{"compound": "A15 Nb3Al", "method": "PET-OMat-S (machine-learned potential)", "volume [Å³/atom]": 18}
{"compound": "ordered InP0.5As0.5", "space_group": "P-4m2", "system": "-1% biaxial strain parallel to (001)", "method": "PET-OMAD-S (machine-learned potential)", "volume [Å³/atom]": 27}
{"compound": "PbSiO4", "space_group": "Cmmm", "method": "SCAN", "volume [Å³/atom]": 11}
{"compound": "SrNb2O6", "space_group": "P4/mmm", "method": "PET-OMat-S (machine-learned potential)", "volume [Å³/atom]": 14, "experiment": "SrNb2O6 (P21/c): volume = 13.18 Å³/atom (diffraction)"}
{"compound": "Mn3Co6Ga2Si", "space_group": "I4/mmm", "method": "MACE-MPA-0 (machine-learned potential)", "volume [Å³/atom]": 12}
{"compound": "epsilon-Ag3Sn", "space_group": "Pmmn", "method": "rSCAN", "volume [Å³/atom]": 19, "experiment": "volume = 18.49 Å³/atom (diffraction)"}
{"compound": "Al2Ta3C5", "space_group": "C2/m", "method": "PET-MAD-S 1.6 (machine-learned potential)", "volume [Å³/atom]": 11}
{"compound": "FeSi-type RuSi", "space_group": "P213", "method": "PET-OMAD-S (machine-learned potential)", "volume [Å³/atom]": 13}
{"compound": "GeSi2N4", "space_group": "Cc", "system": "-0.5% uniaxial strain parallel to [010]", "method": "SevenNet-0+D3(BJ) (machine-learned potential)", "volume [Å³/atom]": 10}
{"compound": "Hf3VN4", "space_group": "Imm2", "method": "LDA", "volume [Å³/atom]": 10}
{"compound": "AgAuHgSiSe4", "space_group": "I-4", "method": "PET-OMAD-S (machine-learned potential)", "volume [Å³/atom]": 25}
{"compound": "CuZn2AlSe4", "space_group": "I-42m", "method": "PET-OMat-S (machine-learned potential)", "volume [Å³/atom]": 23}
{"compound": "MgHf2Nb", "space_group": "Pmm2", "method": "PBEsol", "volume [Å³/atom]": 20}
{"compound": "Ba2ZrSnO6", "space_group": "P4/mmm", "system": "P4/mmm ordering, 67% unlike pairs", "method": "rigid-ion Morse (force field)", "volume [Å³/atom]": 14}
{"compound": "FePtNi2", "space_group": "Pmmm", "system": "-0.8% biaxial strain parallel to (001)", "method": "MACE-MPA-0 (machine-learned potential)", "volume [Å³/atom]": 12}
{"compound": "MoSb2", "space_group": "Pnnm", "method": "PBE", "volume [Å³/atom]": 24}
{"compound": "CuZn7C2", "space_group": "P4/mmm", "method": "PET-OMat-S (machine-learned potential)", "volume [Å³/atom]": 14}
{"compound": "K2AgAlCl6", "space_group": "Fm-3m", "method": "PBE", "volume [Å³/atom]": 26}
{"compound": "Cu4ScGa3O8", "space_group": "P-3m1", "method": "PBEsol", "volume [Å³/atom]": 11}
{"compound": "In2GaAsSb2", "space_group": "Pmn21", "system": "+2.4% uniaxial strain along [100]", "method": "PBEsol", "volume [Å³/atom]": 31}
{"compound": "YSc4N5", "space_group": "C2/m", "method": "LDA", "volume [Å³/atom]": 12}
{"compound": "TaNbSe5", "space_group": "I4mm", "method": "MACE-MPA-0 (machine-learned potential)", "volume [Å³/atom]": 41}
{"compound": "Fe2PBr", "space_group": "R-3m", "system": "at 6 GPa", "method": "PBEsol", "volume [Å³/atom]": 14}
{"compound": "8H-SiC", "system": "+1% biaxial strain parallel to (0001)", "method": "MEAM (force field)", "volume [Å³/atom]": 11, "experiment": "unstrained SiC (8-layer polytype, P63mc): volume = 10.34 Å³/atom (diffraction)"}